- trigonal Cd1 S3 Se3 Zn5 in P3m1: Stillinger-Weber (force field) G_VRH 34.63 GPa, Hill-averaged Young's modulus 89.91 GPa, elastic stiffness coefficient c11 118.2 GPa, elastic stiffness coefficient c12 50.10 GPa, elastic stiffness coefficient c13 49.27 GPa, elastic stiffness coefficient c33 135.2 GPa
- trigonal C3 Ge3 Pb2 Si4 in P3m1, at a pressure of 0.5 GPa: rev-vdW-DF2 electronic DOS in a window of about ±0.4 eV centered on the Fermi energy 0.218 states/eV per atom
- monoclinic S1 Se8 Te1 Zn10 in Cm: PBE0@PBE calculated band gap 2.67 eV
- cubic Pt1 Se1 in Fm-3m: SCAN (remark: doubtful: it includes the strain energy of another functional's geometry) formation enthalpy -0.05 eV/atom
- Mg3CdZn2O6 in Pm: GGA-PBE formation enthalpy -1.95 eV/atom
- tetradymite-type Sb2SeTe2, under biaxial strain of -0.75% in the (0001) plane: DFT-LDA volume 29.0 Å3/atom [experimental value: unstrained Sb2SeTe2 (R-3m): volume = 30.32 Å³/atom (302 K, diffraction)]
- 2H-zinc selenide, +3% biaxial (0001) strain at constant perpendicular cell length: GGA-PBEsol (remark: without LO-TO splitting) highest optical phonon frequency at Γ 200 cm^-1 [experimental value: unstrained ZnSe (zincblende, F-43m): highest zone-centre phonon = 207 cm⁻¹ (Raman scattering)]
- LiHS in Ama2: PBEsol+D3(BJ) calculated smallest valence-to-conduction band gap at the same k-point 3.315 eV
- monoclinic NaOH in P21/m, +1.5% uniaxial strain along [010]: r²SCAN volume 10.4 Å3/atom [experimental value: unstrained NaOH (P21/m): volume = 10.98 Å³/atom (diffraction)]
- orthorhombic Al1 Co1 Cu2 in Immm, +1.5% biaxial (001) strain at constant perpendicular cell length: PET-OMat-S (machine-learned potential) strain energy 6.111 meV/atom, average of the two in-plane principal stresses (tension taken as positive) 5.215 GPa
- monoclinic Be3 Cd1 O4 in Pm, in the Be3ZnO4 lattice: GGA-PBE calculated band gap 2.56 eV
- thortveitite-type cadmium pyrovanadate: PBE+U net magnetization 0.00 Bohr magnetons per atom